First-principles data

## orthorhombic K3FeO4 (potassium ferrate(V)) [Pnma]
r2SCAN+U results
volume: 16.8 Å³/atom
lab value: volume 17.15 Å³/atom (diffraction)

## trigonal Lu3Zn3Ge2TaO14 [P321]
HSE06 results
volume: 12.4 Å³/atom

## orthorhombic Na2SiS3 [Cmc21]
r2SCAN results
volume: 23.9 Å³/atom

## cubic MnCu2Zn [Fm-3m]
r2SCAN results
volume: 12.8 Å³/atom

## La2Au3Al5 [Ibam]
PBEsol results
volume: 20.3 Å³/atom

## Li2CuScO4 [I-4m2]
r2SCAN results
volume: 9.2 Å³/atom

## orthorhombic HgSiO3 [Pnma]
r2SCAN results
volume: 14.2 Å³/atom

## hexagonal Tb2WB6 [P6/mmm]
PBE results
volume: 10.8 Å³/atom

## monoclinic Ni4AlSi [P21/m]
r2SCAN results
volume: 10.9 Å³/atom

## monoclinic K2NiCoCl6 [P21/c]
r2SCAN+U+rVV10 results
volume: 22.2 Å³/atom

## orthorhombic CsMgPdF5 [Imma]
r2SCAN results
volume: 16.1 Å³/atom

## cubic MgS (magnesium sulphide) [F-43m]
r2SCANh results
volume: 22.6 Å³/atom
lab value: MgS (Fm-3m): volume 17.61 Å³/atom (diffraction)